We ran RPBE on AlZr4Ge7(001) in I-4m2 and found that its DFT (RPBE) adsorption energy for H* is 0.17 eV, its E_ads of OH (RPBE) is -0.266 eV and its RPBE adsorption energy of H relative to that of OH is 0.44 eV.

When rosiaite-type PbSb2O6 is calculated with HSE06 hybrid DFT, the calculated VBM–CBM gap is 3.34 eV. In the lab, it shows an optical gap of 3.54 eV (taking the edge as indirect, at an unstated temperature, by diffuse reflectance, on a powder).

We ran HSE06 hybrid DFT on CdAg2GeTe4 in I-4 and found that its calculated VBM–CBM gap is 0.79 eV.

We ran r²SCANh on Ge2TeSe in Pm and found that its calculated VBM–CBM gap is 0.65 eV.

We ran r2SCAN meta-GGA on WRh2 in Pnma and found that its volume is 14.3 Å3/atom.

We ran r2SCAN meta-GGA on the (10-10) surface of CaCu5-type YCu5 in P6/mmm and found that its *H2O adsorption energy ΔE from r2SCAN is -0.99 eV, its *NH3 adsorption energy ΔE from r2SCAN is -1.04 eV and its r²SCAN relative adsorption energy ΔΔE_ads(H2O − NH3) is 0.055 eV.

When CdInSbTe in R3m is calculated with HSE06 hybrid DFT, the calculated VBM–CBM gap is 0.82 eV.

When BeSrSbH in P3m1 is calculated with r²SCAN+rVV10, the formation energy from the elements is -0.75 eV/atom.

When a neutral Te monovacancy (VTe) in InYTe3 in Ama2 is calculated with r²SCAN+rVV10, the net magnetic moment of the vacancy supercell relative to the pristine supercell is 0.00 μB.

We ran r2SCAN meta-GGA on MnCo10B3 in Fm-3m and found that its mass density is 8.06 g/cc, its E_compound − E_competing phases is 78 meV/atom, its atomization energy per atom is 5.02 eV/atom and its N(E_F) is 0.88 per eV per atom.

We ran r²SCAN+U+rVV10 on Cu2MgP2O8(001) in P1 and found that its surface formation energy is 0.72 J/m2.

When HgCuTe2(102) in I-42d is calculated with r²SCAN+rVV10, the WF is 5.34 eV.

We ran HSE06+D3 on BiSbSe3 in Pnma and found that its net magnetization is 0.00 μB per atom.

When cubic Na3SbSe4 in I-43m is calculated with r2SCAN meta-GGA, the m*_DOS,e is 0.59 m₀, the m*_DOS,h is 2.55 m₀, the smallest splitting between the lowest and next conduction bands near the conduction band minimum is 2.08 eV, the minimum directional electron effective mass is 0.62 m₀, the electron effective mass in the heaviest direction is 0.62 m₀ and the abs(E_c↑ − E_c↓) is 0.00 eV.

We ran r2SCAN meta-GGA on Sc4ZnN3 in P63/mmc and found that its net magnetization is 0.04 μB per atom.

When NiTeO4(11-1) in P21/c is calculated with r²SCAN+U, the surface formation energy is 1.07 J/m2.

We ran r²SCANh on BiAg3Te4 in C2/m and found that its mass density is 7.77 g/cc and its E_compound − E_competing phases is 72 meV/atom.

We ran HSE06 hybrid DFT on W3La2O12 in C2/c and found that its formation energy from the elements is -2.69 eV/atom. Measurements on W3La2O12 (C2/c) find a formation enthalpy of -4540 kJ/mol.

We ran r²SCAN+U on V2MgO5 in Cmcm and found that its mass density is 3.39 g/cc and its E_compound − E_competing phases is 20 meV/atom.

We ran r2SCAN meta-GGA on CaAlO4B in Ccc2 and found that its r2SCAN electronic dielectric constant is 2.54.

When Pd7Se2(012) in P21/c is calculated with r²SCAN+rVV10, the surface formation energy is 1.26 J/m2.

When Bi4Cu3La3 in I-43d is calculated with r²SCAN+rVV10, the formation energy from the elements is -0.78 eV/atom.

When Fe3Zr2Si in Cmcm is calculated with r2SCAN meta-GGA, the largest local moment is 2.47 μB, the magnetization is 0.00 T, the unsigned degree of spin polarisation at E_F is 0.00 % and the energy advantage of parallel spin alignment over the best alternative arrangement is -12 meV per magnetic atom.

When Ag2BaGeS4 in I-42m is calculated with r²SCAN+rVV10, the equilibrium crystal shape (ECS) elongation is 1, the ECS flatness is 1.006, the largest {hkl} Wulff area fraction is 39 %, the weighted surface energy of the Wulff shape is 0.55 J/m2, the nanoparticle formation energy (size 5 nm) is -0.830 eV/atom and the equilibrium crystal shape (ECS) sphericity Ψ is 0.91.